Calculated properties

Task: estimate the PW91 result for the (010) facet of In2AlP2Sb [Imm2, #44] (8.5 Å film).
Answer: ionization potential 4.7 eV

Q: What does PBEsol give for the (110) facet of B2 NiAl (18.2 Å film)?
A: The avg. NN distance rNN is 2.457 angstrom, the height difference between the highest and lowest nuclei in the film is 16.35 angstrom and the closest atom–atom distance is 2.391 angstrom.

Q: What does r2SCAN+D3(BJ) give for a zirconium-for-hafnium substitution (site 3 of 4) in ordered HfS0.5Se0.75Te0.75 [P3m1, #156] (1 in 12)?
A: The energy of substitution is -0.1 eV.

Q: What does LDA give for the (110) facet of MnCrGe2 [Fm-3m, #225] (6.2 Å film)?
A: The avg. NN distance rNN is 2.478 angstrom, the height difference between the highest and lowest nuclei in the film is 4.491 angstrom and the closest atom–atom distance is 2.428 angstrom.

Q: What does HSE06 give for a sheet of 3R-MoS2 [R3m, #160] (2 layers) (remark: doubtful: the step to a band edge, which was taken from another method's bands, may not hold here)?
A: The calculated Eg^dir is 2.319 eV.

Q: What does PBEsol give for Al6P4SbAs [Cm, #8]?
A: The formation energy is -0.4 eV atom⁻¹.

Task: estimate the SevenNet-l3i5 (machine-learned potential) result for Y2LuScO6 [R3, #146].
Answer: bulk elastic modulus 120 GPa

Task: estimate the LDA result for the (110) facet of Si3C [Imm2, #44] (6.5 Å film).
Answer: calculated band-gap energy 0.0 eV

Q: What does r²SCAN give for a neutral zirconium antisite on the ruthenium site in CsCl-type ZrRu (32-atom cell)?
A: The DOS near EF (about ±0.4 eV) is 0.455 states/eV per atom.

Q: What does PBE give for the (010) facet of CoCuAl2 [Pmc21, #26] (5.1 Å film)?
A: The E_vac − EF is 4.5 eV.

Q: What does PBE give for the (11-20) facet of PtAu [P-6m2, #187] (9.7 Å film) (remark: doubtful: it includes the strain energy of another functional's geometry)?
A: The E_surf is 1.4 J m-2.

In experiments on the (100) surface of Ga2O3 (C2/m), the electron affinity is 4 eV (single crystal, (100) face, photoemission spectroscopy).
Task: estimate the RPBE result for the (100) facet of monoclinic Ga2O3 (18.2 Å film).
Answer: CBM depth below vacuum 4.7 eV

Task: estimate the HSE03 result for a sheet of WMoS2Te2 (under +2.4% of biaxial strain in its plane).
Answer: CBM depth below vacuum 3.9 eV

Q: What does PBEsol give for a neutral nitrogen vacancy (site 2 of 2) in a sheet of Ti2N2FBr (24-atom cell)?
A: The thickness d from the bottommost to the topmost atom is 4.903 angstrom, the mean outward displacement of first-shell atoms from the defect site is 0.103 angstrom and the largest atomic shift in the host crystal is 0.109 angstrom.

Task: estimate the CHGNet 0.3.0 (machine-learned potential) result for ordered In0.5Ga0.5N [Pmn21, #31].
Answer: bulk elastic modulus 135 GPa

Task: estimate the HSE06@PBE result for Na4TlCl4Br [R-3m, #166].
Answer: calculated maximum bandgap in the neighbourhood of the Fermi energy 4.320 eV and calculated energy separation between the highest filled and lowest empty states 4.320 eV

Q: What does PBEsol give for the (11-20) surface of AgTlSe2 [R3m] (8.7 Å film)?
A: The CBM depth below vacuum is 5.1 eV.

Q: What does PBE0@PBE give for a (110) film of InAs (about 11 Å thick)?
A: The ionization potential is 5.5 eV.

Q: What does LDA give for Ag10SbPS8 [Cm, #8] (remark: doubtful: it includes the strain energy of another functional's geometry)?
A: The formation energy is -0.1 eV atom⁻¹.

Q: What does r²SCAN give for a manganese-for-zinc substitution in ordered Cd0.5Zn0.5O [Cm, #8] (under +3% of biaxial strain in the (10-10) plane (on the ordered crystal's own axes), 11.1% Mn)?
A: The net spin magnetic moment per cell is 4.926 μB and the largest local spin magnetic moment μ_spin is 3.902 μB.

Q: What does r²SCAN give for an arsenic-for-carbon substitution in CSi5 [C2/m, #12] (1 in 6)?
A: The DOS near EF (about ±0.4 eV) is 0.090 states/eV per atom.

Task: estimate the r2SCAN+rVV10 result for SnZnSe2 [R3m, #160].
Answer: calculated maximum bandgap in the neighbourhood of the Fermi energy 0.601 eV and calculated energy separation between the highest filled and lowest empty states 0.601 eV

Q: What does PBE+D3 give for a sheet of In2Ga2SSe3 [Cm] (1 layer)?
A: The cleavage energy is 0.3 J m-2.

Task: estimate the r²SCAN result for the (110) surface of SrCaTe2 [P4/mmm] (12.9 Å film).
Answer: ionization potential 4.8 eV